Within DFT-PBEsol, Cu2NiSn [F-43m, #216] (remark: doubtful: it includes the strain energy of another functional's geometry) is found to have a formation energy of -0.1 eV per atom. Experiment gives Cu2NiSn (alloy, Fm-3m) a formation enthalpy of -56.39 kJ/mol, or -0.1461 eV/atom (298 K, tin solution drop calorimetry). Within GFN1-xTB (tight binding), In5P2As3 [Imm2, #44] is found to have a lowest optical phonon at the zone centre (negative if imaginary) of 14.23 cm⁻¹. Within DFT-PBEsol, BaSrTi2O6 [Amm2, #38] (-4.5% strain along [001], no Poisson relaxation) is found to have an energy relative to the unstrained cell of 24.04 meV/atom and a uniaxial stress, positive in tension of -15.17 GPa. YBi2O4Cl [P4/mmm, #123] ((110) in-plane biaxial strain of +0.75%) was studied in PET-OMat-S+D3(BJ) (machine-learned potential), where its energy relative to the unstrained cell equals 0.904 meV/atom and its mean in-plane stress, positive in tension equals 1.168 GPa. Within SevenNet-l3i5 (machine-learned potential), LiAg2 [P2/m] (+0.5% uniaxial strain along [010]) is found to have a lowest optical phonon at the zone centre (negative if imaginary) of 49.96 cm⁻¹. CaSbI [Fmmm, #69] was studied in PET-MAD-S 1.6 (machine-learned potential), where its volume equals 33 Å³ per atom. MoTa3O8 [Cm, #8] (under 6 GPa) was studied in DFT-PBE, where its calculated band gap equals 0.0 eV. Within EAM (force field), Co3Ag [Pmmm, #47] ((001) in-plane biaxial strain of +1.5%) is found to have a volume of 13 Å³ per atom. Within PBE+D3, BiGaO3 [R-3c, #167] is found to have a lowest optical phonon at the zone centre (negative if imaginary) of -130.5 cm⁻¹. Within PBE+D3(BJ), NbWS4 [P-6m2, #187] ((0001) in-plane biaxial strain of +1%) is found to have a volume of 18 Å³ per atom. RbLaZr2O6 [P4/mmm] was studied in DFT-PBE, where its density equals 5.751 g/cm³, its mean distance to the nearest neighbour equals 2.248 Å, its lattice constant a equals 4.161 Å, its lattice constant c equals 8.383 Å and its mean distance from the Zr site to its 6 nearest neighbours equals 2.100 Å. Within DFT-PBE, TiSiO4 [P21/c] is found to have a density of 4.166 g/cm³, a mean distance to the nearest neighbour of 1.811 Å, a lattice constant a of 5.262 Å, a lattice constant b of 4.433 Å, a lattice constant c of 5.214 Å and a β of the conventional cell of 113.5 °. Pd2RuNiGe2 [P-6m2, #187] (under 2.5 GPa) was studied in DFT-PBEsol, where its density of states within about 0.2 eV of the Fermi level equals 0.546 states/eV per atom. LuGaSn [Imma, #74] (under 4.5 GPa) was studied in PBEsol+D3(BJ), where its density of states within about 0.2 eV of the Fermi level equals 0.441 states/eV per atom. Within rev-vdW-DF2, GeBiSbTe4 [R3m] (+0.8% biaxial strain in the (0001) plane) is found to have a calculated band gap of 0.0 eV. Experiment gives unstrained GeBiSbTe4 (trigonal, R-3m) a band gap of 0.2 eV. Within MACE-MPA-0 (machine-learned potential), Nb3WNi4Si4 [Pm, #6] is found to have a shear modulus (Hill average) of 99.97 GPa, a Young's modulus (Hill average) of 259.8 GPa, a Poisson's ratio (Hill average) of 0.299, a longitudinal speed of sound in a polycrystal of 6.448 km/s, a transverse speed of sound in a polycrystal of 3.450 km/s and an elastic Debye temperature of 483.7 K. MgZnO2 [R-3m] (+1.5% biaxial strain in the (0001) plane) was studied in rigid-ion Morse (force field), where its volume equals 9 Å³ per atom. In3AsSb2 [Imm2, #44] (under uniaxial strain of +1.5% in the [100] direction) was studied in MACE-MPA-0 (machine-learned potential), where its volume equals 34 Å³ per atom. CsAgFCl [P4/mmm, #123] was studied in DFT-PBE, where its calculated band gap equals 0.9 eV. Within PET-OMAD-S (machine-learned potential), Ge3Si3N8 [P3, #143] ((11-20) in-plane biaxial strain of +3%) is found to have a volume of 12 Å³ per atom. Mg2ScSbO2 [I4/mmm, #139] (under 4 GPa) was studied in WC, where its density of states within about 0.2 eV of the Fermi level equals 0.025 states/eV per atom. Within DFT-r2SCAN, Mo3Ag [Pm-3m, #221] is found to have a formation energy of 0.4 eV per atom. Pt2GeSi [P2_1/m, #11] was studied in DFT-PBE (remark: doubtful: it includes the strain energy of another functional's geometry), where its formation energy equals -0.6 eV per atom. Within SevenNet-l3i5 (machine-learned potential), WMoSe4 [P-6m2, #187] (remark: doubtful: it includes the strain energy of another functional's geometry) is found to have a formation energy of -0.6 eV per atom. NaLaZr2O6 [I-42m, #121] ((001) in-plane biaxial strain of +3%, no out-of-plane cell relaxation) was studied in DFT-PBE (remark: doubtful), where its mean electron effective mass equals 2.48 electron masses. SC16 GaAs [Pa-3] was studied in PET-OMAD-S (machine-learned potential), where its volume equals 21 Å³ per atom. When GaAs (F-43m) is measured, the volume is 22.59 Å³/atom (diffraction). LaYO3 [P-3m1, #164] ((10-10) in-plane biaxial strain of +1%) was studied in GW (G₀W₀@PBEsol), where its calculated band gap equals 5.5 eV. Within TASK, cubic perovskite LaAlO3 ((001) in-plane biaxial strain of +1%) is found to have a calculated band gap of 4.6 eV. In experiments on unstrained LaAlO3 (amorphous), the band gap is 5.6 eV. Within DFT-PBEsol, TaNbC2 [R-3m, #166] is found to have a volume of 11 Å³ per atom. Within PBE+U, HgCoF5 [P2_1/c, #14] is found to have a net magnetic moment of 0.0 μB per atom. Zr3TaC4 [Pm-3m, #221] was studied in MACE-MPA-0 (machine-learned potential), where its volume equals 13 Å³ per atom. Within DFT-PBEsol, MgZn4S3Se2 [R3m, #160] ((0001) in-plane biaxial strain of -0.8%) is found to have a lattice constant a of 3.873 Å, a lattice constant c of 48.33 Å, a density of 4.285 g/cm³, a mean distance to the nearest neighbour of 2.349 Å, a shortest distance from Zn to its first shell of neighbours of 2.318 Å and a longest distance from Zn to its first shell of neighbours of 2.440 Å.